Q: What does PBE give for Ba2 O6 Sn1 Ti1 [#123]?
A: The lattice constant a is 5.803 Å, the lattice constant c is 4.126 Å, the density is 6.421 g/cm³ and the mean distance to the nearest neighbour is 2.197 Å.

Q: What does PBEsol give for wurtzite CdTe [P63mc] (+0.5% biaxial strain in the (0001) plane)?
A: The lattice constant a is 4.608 Å, the lattice constant c is 7.491 Å, the density is 5.786 g/cm³, the mean distance to the nearest neighbour is 2.818 Å, the shortest distance from Te to its first shell of neighbours is 2.818 Å and the longest distance from Te to its first shell of neighbours is 2.818 Å.
Experimentally, unstrained CdTe (hexagonal, P63mc) has a = 4.57, c = 7.47 Å. Experimentally, unstrained CdTe (wurtzite, P63mc) has a density of 5.9 g/cm³ (300 K).

Task: estimate the PBEsol result for RuIr2NbO8 [Imm2].
Answer: lattice constant a 6.451 Å, lattice constant b 6.567 Å, lattice constant c 6.158 Å, density 8.993 g/cm³, mean distance to the nearest neighbour 1.971 Å and shortest distance from O to its first shell of neighbours 1.939 Å

Task: estimate the PBE result for As6 Sb1 Sn5 [#8].
Answer: lattice constant a 7.304 Å, lattice constant b 12.05 Å, lattice constant c 7.868 Å, density 6.157 g/cm³, mean distance to the nearest neighbour 2.708 Å and β of the conventional cell 114.9 °

Q: What does PBE+U give for Ge2 Mn2 O7 Rb2 [#162]?
A: The lattice constant a is 5.470 Å and the lattice constant c is 7.059 Å.

Task: estimate the r2SCAN result for Hf2TaNbN4 [P-6m2].
Answer: lattice constant a 3.032 Å, lattice constant c 11.09 Å, density 12.91 g/cm³ and mean distance to the nearest neighbour 2.221 Å

Q: What does PBE give for B6AlSb7 [Cm]?
A: The lattice constant a is 16.76 Å, the lattice constant b is 3.814 Å, the lattice constant c is 9.400 Å, the density is 5.632 g/cm³, the mean distance to the nearest neighbour is 2.317 Å and the β of the conventional cell is 112.1 °.

Q: What does PBEsol give for 15R-silicon carbide [#160] (-1.5% equibiaxial strain in (0001))?
A: The lattice constant a is 3.036 Å, the lattice constant c is 37.91 Å, the density is 3.301 g/cm³, the mean distance to the nearest neighbour is 1.866 Å, the shortest distance from Si to its first shell of neighbours is 1.865 Å and the longest distance from Si to its first shell of neighbours is 1.891 Å.
In experiments on unstrained SiC (15R, R3m), a = 3.073, c = 37.7 Å (hexagonal axes) and the density is 3.21 g/cm³.

Task: estimate the PBEsol result for O3-NaRhO2.
Answer: lattice constant a 3.122 Å, lattice constant c 15.23 Å, density 6.119 g/cm³, mean distance to the nearest neighbour 2.138 Å, shortest distance from Na to its first shell of neighbours 2.372 Å and longest distance from Na to its first shell of neighbours 2.372 Å
Experimentally, it has a = 3.097, c = 15.527 Å (diffraction).

Task: estimate the PBE result for Ni5 Pr1 Sn1 [#194].
Answer: lattice constant a 4.930 Å and lattice constant c 19.75 Å
When it is measured, a = 4.929 Å.

Task: estimate the PBEsol result for silver nitrate [#161].
Answer: lattice constant a 5.091 Å, lattice constant c 16.98 Å, density 4.441 g/cm³ and mean distance to the nearest neighbour 1.495 Å
Experimentally, it has a = 5.16, c = 16.58 Å (diffraction structure determination). Experimentally, AgNO3 (Pbca) has a density of 4.352 g/cm³ (292 K).

Q: What does r2SCAN give for Ge1 Si1 [#53]?
A: The lattice constant a is 3.925 Å, the lattice constant b is 7.850 Å, the lattice constant c is 5.546 Å, the density is 3.915 g/cm³, the mean distance to the nearest neighbour is 2.380 Å and the shortest distance from Si to its first shell of neighbours is 2.358 Å.

Q: What does PBE give for Al1 Ga1 In1 O6 Sc1 [#146]?
A: The lattice constant a is 5.170 Å, the lattice constant c is 15.37 Å, the density is 4.937 g/cm³ and the mean distance to the nearest neighbour is 1.988 Å.

Task: estimate the PBE result for Ni3 Si5 Sm2 [#72].
Answer: lattice constant a 9.623 Å, lattice constant b 11.29 Å and lattice constant c 5.704 Å

Q: What does PBEsol give for Ga1 In1 N2 [#8] (-1.2% equibiaxial strain in (010))?
A: The lattice constant a is 12.28 Å, the lattice constant b is 3.373 Å, the lattice constant c is 7.847 Å, the density is 6.743 g/cm³, the mean distance to the nearest neighbour is 1.984 Å and the shortest distance from N to its first shell of neighbours is 1.926 Å.

Q: What does PBE give for Ti4CN3 [R-3m] (-3% biaxial strain in the (0001) plane)?
A: The lattice constant a is 2.927 Å, the lattice constant c is 30.14 Å, the density is 5.468 g/cm³, the mean distance to the nearest neighbour is 2.097 Å, the shortest distance from N to its first shell of neighbours is 2.094 Å and the longest distance from N to its first shell of neighbours is 2.130 Å.